{"formula": "hexagonal Pb6SiO8", "sg": "P63mc, hexagonal", "xc": "r²SCAN", "mean electron effective mass [electron masses]": 0.42}
{"formula": "tetragonal AuBr", "sg": "P42/ncm, tetragonal", "case": "-0.75% axial strain in the [100] direction", "xc": "revPBE+D3(BJ)", "mean electron effective mass [electron masses]": 0.62}
{"formula": "Ag", "sg": "C2/m", "case": "+2.4% biaxial strain in the (001) plane", "xc": "SCC-DFTB (tight binding)", "density of states within about 0.2 eV of the Fermi level [states/eV per atom]": 0.339, "mean Fermi velocity [10⁵ m/s]": 11.64, "energy relative to the unstrained cell [meV/atom]": 1.610, "mean in-plane stress, positive in tension [GPa]": 0.526}
{"formula": "tetragonal AlZn2LaAs", "sg": "P4/nmm, tetragonal", "xc": "WC", "volume [Å³ per atom]": 19.9}
{"formula": "C40 WSi2", "xc": "PET-OMat-S (machine-learned potential)", "bulk modulus [GPa]": 214, "lab value": "WSi2 (I4/mmm): bulk modulus 222 GPa"}
{"formula": "cubic SnNb3", "sg": "Pm-3m, cubic", "case": "under biaxial strain of -1.5% in the (111) plane", "xc": "PW91", "volume [Å³ per atom]": 18.6, "lab value": "unstrained SnNb3 (Pm-3n): volume 18.33 Å³/atom (diffraction)"}
{"formula": "monoclinic Cu4Ag", "sg": "C2/m, monoclinic", "case": "under biaxial strain of -1% in the (100) plane", "xc": "r²SCAN", "lattice constant a [Å]": 8.712, "lattice constant b [Å]": 2.653, "lattice constant c [Å]": 6.362, "density [g/cm³]": 9.530, "mean distance to the nearest neighbour [Å]": 2.507, "shortest distance from Ag to its first shell of neighbours [Å]": 2.603}
{"formula": "monoclinic HfZrO4", "sg": "P21/c, monoclinic", "xc": "MACE-MPA-0+D3(BJ) (machine-learned potential)", "lowest optical phonon at the zone centre (negative if imaginary) [cm⁻¹]": 85.58}
{"formula": "Hg3SeTe2", "sg": "P-3m1", "case": "at 1 GPa", "xc": "PBE", "lattice constant a [Å]": 4.234, "lattice constant c [Å]": 10.42, "density [g/cm³]": 9.607, "mean distance to the nearest neighbour [Å]": 2.975, "mean distance from the Hg site to its 6 nearest neighbours [Å]": 3.000}
{"formula": "orthorhombic PtSr2O2S2", "sg": "Imm2, orthorhombic", "case": "+0.5% axial strain in the [001] direction", "xc": "PBEsol", "remark": "doubtful", "density of states within about 0.2 eV of the Fermi level [states/eV per atom]": 0.152}
{"formula": "orthorhombic NiPtGeSi", "sg": "Pmc21, orthorhombic", "case": "under biaxial strain of +1% in the (001) plane", "xc": "PET-OMat-S (machine-learned potential)", "energy relative to the unstrained cell [meV/atom]": 1.426, "mean in-plane stress, positive in tension [GPa]": 1.560}
{"formula": "Cd3Al2SnO8", "sg": "Cm", "xc": "PBEsol", "volume [Å³ per atom]": 12.2}
{"formula": "cubic PtZrGe", "sg": "F-43m, cubic", "xc": "GW (G0W0 from PBE)", "calculated band gap [eV]": 1.44}
{"formula": "orthorhombic Al3InPSbAs2", "sg": "Amm2, orthorhombic", "xc": "PBE", "volume [Å³ per atom]": 25.8}
{"formula": "hexagonal TiBaN2", "sg": "P-6m2, hexagonal", "xc": "PBE", "volume [Å³ per atom]": 18.6}
{"formula": "cubic GaLaLi2", "sg": "Fm-3m, cubic", "xc": "PBE", "remark": "without LO-TO splitting", "highest zone-center phonon frequency [cm⁻¹]": 318}